compound	symmetry	system	measured	functional	remark	result
monoclinic Au-Bi compound AuBi	P2₁/m	-	-	PBEsol	-	density of electronic states g(E) within roughly 0.2 eV on either side of the Fermi level 0.394 states/eV per atom; average band velocity magnitude at EF 10.12 10⁵ m/s
C4H12I4N2	P-1	at 3 GPa	-	TASK	doubtful	electron band mass 1.91 m_e
trigonal In₆TeSe₂S₃	P3m1	uniaxial strain ε = -3% along [112̄0]	-	HSE06+D3	-	mean transverse normal strain 0.733 %
tetragonal Ni-Cu-Al compound NiCu₃Al	I4mm	-	-	WC	-	density of electronic states g(E) within roughly 0.2 eV on either side of the Fermi level 0.441 states/eV per atom
antifluorite dilithium sulfide	Fm3̄m	-	-	HSE06@PBE	-	calculated Eg (direct) 5.407 eV
trigonal ordered Sn₀.₂Si₀.₈C	P3m1	-	-	HSE06	doubtful: it includes the strain energy of another functional's geometry	formation energy per atom 0.0 eV/atom
CaSiBr6	R-3	-	-	PET-MAD-S 1.6 (machine-learned potential)	-	cell volume per atom 29 Å³/atom
orthorhombic ordered Ta₀.₁₂₅Nb₀.₈₇₅	Immm	-	-	r2SCAN	-	density of electronic states g(E) within roughly 0.2 eV on either side of the Fermi level 1.436 states/eV per atom
triclinic C₃₁H₁₆Br₂N₉	P1̄	-	-	rVV10	doubtful: the gap is so narrow that the bands may be crossed or inverted	calculated Eg (direct) 0.021 eV
orthorhombic Ta-Rh compound Ta₅Rh	Cmmm	-	-	r²SCAN+D3(BJ)-ATM	-	cell volume per atom 17 Å³/atom
orthorhombic Ge₂N₂O	Cmc2₁	uniaxial strain ε = +2% along [010]	-	PBEsol	-	static relative permittivity 8
monoclinic ordered TaSe₀.₂₅S₂.₇₅	Pm	+2% (010) biaxial strain, out-of-plane dimension fixed	-	LDA	-	density of electronic states g(E) within roughly 0.4 eV on either side of the Fermi level 0.216 states/eV per atom
monoclinic C₈H₆Se₂	P2₁/c	under an applied pressure of 3 GPa	-	r²SCAN+D3(BJ)	-	a-axis lattice constant 9.098 angstrom; unit-cell edge length b 5.382 angstrom; c-axis lattice parameter 7.332 angstrom; density ρ 2.612 g/cc; average nearest-neighbour interatomic distance 1.213 angstrom; minimum first-shell distance around C 1.075 angstrom
orthorhombic CuGaO₂ (copper(I) gallium oxide)	Pna2₁	uniaxial strain ε = -1.6% along [001]	-	PBEsol	-	strain energy 1.252 meV/atom; uniaxial tensile stress (negative in compression) -2.063 GPa
LaYAl2O6	P4/mmm	-	-	PBEsol	-	electron band mass 0.49 m_e
TaNi5	F-43m	-	-	AM05	-	density of electronic states g(E) within roughly 0.2 eV on either side of the Fermi level 0.766 states/eV per atom
tetragonal Nb-Ti compound Nb₇Ti	I4/mmm	-	-	PET-OMat-S (machine-learned potential)	-	minimum optical phonon frequency ω_min at the Γ point (imaginary modes negative) 96.16 cm-1
M'-LuTaO4	P2/c	-1.5% biaxial strain in the (010) plane	unstrained LuTaO4 (P2/c): volume = 11.92 Å³/atom (diffraction)	PBEsol	-	cell volume per atom 12 Å³/atom
trigonal Co-Ni-Ta-Ti compound Co₆NiTa₂Ti₂	P3m1	-	-	HSE06	-	cell volume per atom 13 Å³/atom
Ag8Al	I4/mmm	-	-	vdW-DF2	-	calculated bandgap 0.0 eV
tetragonal Pd₂NiPtGe₂ (palladium nickel platinum germanide)	P4̄m2	same cell size and shape as Pd₂CoNiGe₂	-	SG4	-	calculated bandgap 0.0 eV
monoclinic C₁₈H₁₉Cl₂FeN₆O₃S₂	Cc	-	-	HSE06	-	largest local magnetic moment (spin contribution) 4.017 μB
W2MoVTe8	P3m1	+1.5% biaxial strain in the (0001) plane	-	rev-vdW-DF2	-	net spin moment 0.1 μB/atom
tetragonal Ca₄Ti₃O₁₀ (calcium titanium oxide)	I4/mmm	under an applied pressure of 10 GPa	-	HSE06	-	calculated Eg (direct) 3.912 eV